Q: What does rev-vdW-DF2 give for As1 B1 Ga1 N1 (P-6m2) (remark: without LO-TO splitting)?
A: The highest optical phonon frequency at Γ is 911 1/cm.

Q: What does PBEsol give for Ge2 Ni2 Pd1 Ru1 (P4mm)?
A: The ΔE_f is -0.34 eV per atom.

Q: What does LDA give for Ru4Al3Ge (Im-3m)?
A: The average volume per atom is 12.9 Å³ per atom.

Task: estimate the HSE06 result for Cd3 Te4 Zn1 (Amm2) (uniaxial strain ∥ [100]: +1.5%).
Answer: lowest Γ-point phonon frequency excluding acoustic modes (imaginary reported as negative) 32.27 1/cm

Q: What does MACE-MPA-0 (machine-learned potential) give for As1 In3 N1 Sb1 (P3m1)?
A: The average volume per atom is 26.7 Å³ per atom.

Q: What does LDA give for Al1 Cu2 Ta1 (P4/mmm)?
A: The average volume per atom is 13.5 Å³ per atom.

Q: What does optB88-vdW give for face-centered cubic metallic silver?
A: The density of states N(E) averaged over approximately E_F ± 0.2 eV is 0.267 states/eV per atom, the avg. Fermi velocity v_F is 14.36 10⁵ m/s, the direction-averaged ω_p is 9.143 eV and the ρ_0λ averaged over transport directions is 8.668 10⁻¹⁶ Ω m².
In experiments on it, the plasma energy is 9.01 eV.

Task: estimate the HSE06 result for Br6 K2 La1 Rb1 (R3) (+1% isotropic strain within the (0001) plane).
Answer: computed direct band gap 5.739 eV

Q: What does PBEsol give for Ga1 N1 Sr2 Ti1 (P4/mmm)?
A: The lowest Γ-point phonon frequency excluding acoustic modes (imaginary reported as negative) is -62.44 1/cm.

Q: What does vdW-DF2 give for Al1 Co2 Ge2 (P-3m1) (+1% isotropic strain within the (0001) plane)?
A: The density of states N(E) averaged over approximately E_F ± 0.2 eV is 0.403 states/eV per atom, the ΔE vs. the undeformed cell is 1.230 meV atom⁻¹ and the average in-plane normal stress (+ tensile, − compressive) is 1.447 GPa.

Task: estimate the HSE06 result for La2 O2 Pt1 (I4/mmm) (remark: doubtful: it includes the strain energy of another functional's geometry).
Answer: ΔE_f -2.72 eV per atom

Q: What does PBEsol give for Al1 Ga2 P2 Sb1 (I-4m2)?
A: The computed energy band gap is 0.48 eV.

Q: What does SevenNet-l3i5 (machine-learned potential) give for Ir1 Pt4 (I4/m) (remark: without LO-TO splitting)?
A: The highest optical phonon frequency at Γ is 156 1/cm.

Q: What does HSE06 give for Mo1 N2 Nb1 Ti2 (Imm2)?
A: The ΔE_f is -0.97 eV per atom.

Task: estimate the PBEsol result for rock-salt CrN (Fm-3m).
Answer: density of states N(E) averaged over approximately E_F ± 0.4 eV 1.034 states/eV per atom, spin polarisation in the vicinity of the Fermi level 46.28 %, maximum zone-centre vibrational frequency of the computational cell 501.2 1/cm and maximum local spin moment 1.550 Bohr magnetons
In experiments on it, the ordered moment is 2.4 μB (for Cr, in the orthorhombic phase below the Néel point, by neutron diffraction).

Q: What does LDA give for zincblende magnesium telluride (uniaxial strain ∥ [001]: +2.4%)?
A: The computed direct band gap is 2.125 eV.
In the lab, unstrained MgTe (F-43m) shows a band gap of 3.5 eV (quoted in the Experimental column of Table 1).

Task: estimate the PBEsol result for wurtzite cadmium(II) telluride (+1.5% shear, axes [11-20] and [1-100]) (remark: without LO-TO splitting).
Answer: highest optical phonon frequency at Γ 145 1/cm
Experimentally, unstrained CdTe (F-43m) has a highest zone-centre phonon of 141 cm⁻¹ (Raman scattering).

Task: estimate the PET-OMat-S (machine-learned potential) result for VPt (P4/mmm) (+2% uniaxial strain along [001]) (remark: without LO-TO splitting).
Answer: highest optical phonon frequency at Γ 210 1/cm

Task: estimate the PBEsol result for Ag1 As1 O4 Zn1 (I-4).
Answer: lowest Γ-point phonon frequency excluding acoustic modes (imaginary reported as negative) 44.16 1/cm

Task: estimate the PET-OMAD-S (machine-learned potential) result for Bi1 Ca2 I1 (R-3m) (remark: without LO-TO splitting).
Answer: highest optical phonon frequency at Γ 186 1/cm

Q: What does rVV10 give for Al2 Mg2 Se1 Te4 (P-3m1) (uniaxial strain ∥ [1-100]: -0.5%)?
A: The average volume per atom is 29.3 Å³ per atom.

Task: estimate the r2SCAN0 result for Br5 Cl1 Cs2 Li4 (I-42m) (under 1.5 GPa).
Answer: computed energy band gap 7.20 eV

Q: What does HSE06 give for Ag2 Cd1 Ge1 Se3 Te1 (Cm)?
A: The computed energy band gap is 0.69 eV.

Task: estimate the HSE06 result for SrO₂ (strontium dioxide) (Immm).
Answer: computed energy band gap 4.24 eV

Task: estimate the SevenNet-0 (machine-learned potential) result for hexagonal WC (P-6m2).
Answer: average volume per atom 10.6 Å³ per atom
In the lab, it shows a volume of 10.38 Å³/atom (diffraction).

Q: What does LDA give for Sc3As2S (P-3m1) (remark: doubtful: it includes the strain energy of another functional's geometry)?
A: The ΔE_f is -1.69 eV per atom.

Q: What does PBEsol give for Fe2Al3Ga (C2) (+1% biaxial strain in the (001) plane, other dimensions held)?
A: The ΔE vs. the undeformed cell is 2.767 meV atom⁻¹ and the average in-plane normal stress (+ tensile, − compressive) is 3.438 GPa.

Task: estimate the SevenNet-l3i5 (machine-learned potential) result for Ag1 Bi1 O2 (P2₁/m).
Answer: ΔE_f -0.80 eV per atom

Q: What does r2SCAN give for Ga4Al2PSb5 (P3m1)?
A: The ΔE_f is -0.25 eV per atom.

Task: estimate the PBEsol result for NaBrF2 (P63/mmc) (-1.5% uniaxial strain along [0001], other dimensions held) (remark: without LO-TO splitting).
Answer: highest optical phonon frequency at Γ 528 1/cm

Q: What does PBEsol give for Na2Cu2SeTe (P-6m2) (remark: without LO-TO splitting)?
A: The highest optical phonon frequency at Γ is 235 1/cm.

Q: What does r2SCAN give for As4 Ge2 K3 Rb1 (Cm) (+2% strain along [100], no Poisson relaxation)?
A: The ΔE vs. the undeformed cell is 1.454 meV atom⁻¹ and the applied uniaxial stress (σ > 0 for tension) is 0.718 GPa.